When SnSeTe (P3m1) is calculated with PBE+D3(BJ), the formation energy is -0.22 eV per atom.

When rhombohedral aluminium carbide (-2% [0001] uniaxial strain) is calculated with PBEsol, the volume is 11.3 Å³ per atom. Experiment gives unstrained Al4C3 (R-3m) a volume of 11.42 Å³/atom (diffraction).

When ordered Ge0.25Si0.75O2 (Immm, no. 71) is calculated with PBE, the volume is 8.6 Å³ per atom.

We ran PBE on MgCuZn4O6 (P3m1) (at 4 GPa) and found that its lattice constant a is 3.249 Å, its lattice constant c is 15.63 Å, its density is 5.175 g/cm³, its mean distance to the nearest neighbour is 1.971 Å, its shortest distance from Mg to its first shell of neighbours is 1.958 Å and its longest distance from Mg to its first shell of neighbours is 1.981 Å.